Computed values

When monoclinic CdF2H2O2Zn [Pm, no. 6] is calculated with DFT (r2SCAN) (remark: without LO-TO splitting), the highest Γ-point phonon frequency is 3544 cm⁻¹.

When CHf2Sn MAX phase [P6_3/mmc, no. 194] is calculated with DFT (r2SCAN) (remark: without LO-TO splitting), the highest Γ-point phonon frequency is 582 cm⁻¹.

When monoclinic Mg2Rh [C2/c, no. 15] is calculated with DFT (PBEsol) (remark: without LO-TO splitting), the highest Γ-point phonon frequency is 379 cm⁻¹.

We ran r2SCAN+D3(BJ) on orthorhombic H3ISi [Pmn2_1, no. 31] (remark: without LO-TO splitting) and found that its highest Γ-point phonon frequency is 2260 cm⁻¹.

We ran hybrid DFT (HSE06) on TiAuZn2 [P4/mmm] (remark: without LO-TO splitting) and found that its highest Γ-point phonon frequency is 265 cm⁻¹.

When rhombohedral BBe2F2KO3 [R32, no. 155] is calculated with r2SCAN+D3(BJ) (remark: without LO-TO splitting), the highest Γ-point phonon frequency is 1316 cm⁻¹.

When tetragonal In3SnZn2 [P4/mmm, no. 123] is calculated with PET-MAD-S 1.6 (machine-learned potential) (remark: without LO-TO splitting), the highest Γ-point phonon frequency is 130 cm⁻¹.

We ran DFT (r2SCAN) on CsAgBr2 [P4/nmm] (remark: without LO-TO splitting) and found that its highest Γ-point phonon frequency is 157 cm⁻¹.

We ran DFT (PBEsol) on monoclinic tantalum(V) oxide (Ta2O5) [C2/m, no. 12] (at 12 GPa) (remark: without LO-TO splitting) and found that its highest Γ-point phonon frequency is 1031 cm⁻¹.

When cubic CdLaMgSc [F-43m, no. 216] is calculated with DFT (PBEsol) (remark: without LO-TO splitting), the highest Γ-point phonon frequency is 213 cm⁻¹.

When orthorhombic ethanedinitrile (C2N2) [Pbca, no. 61] (at 2 GPa) is calculated with r2SCAN+D3(BJ) (remark: without LO-TO splitting), the highest Γ-point phonon frequency is 2410 cm⁻¹. In experiments on C2N2 (Pbca) at ambient pressure, the highest zone-centre phonon is 2340 cm⁻¹ (20 K, Raman spectroscopy).

We ran DFT (PBEsol) on cubic GaTi3 [Pm-3n, no. 223] (remark: without LO-TO splitting) and found that its highest Γ-point phonon frequency is 330 cm⁻¹.